Simulation summary

Compound  Space group  System  Method  Mean atomic volume [Å3/atom]  measured
Sc3InN4  R-3m  -0.75% uniaxial strain parallel to [1-100]  GGA-PBE  12  -
β-P4S5  -  -  r²SCAN+D3(BJ)  23  volume 23.20 Å³/atom (diffraction)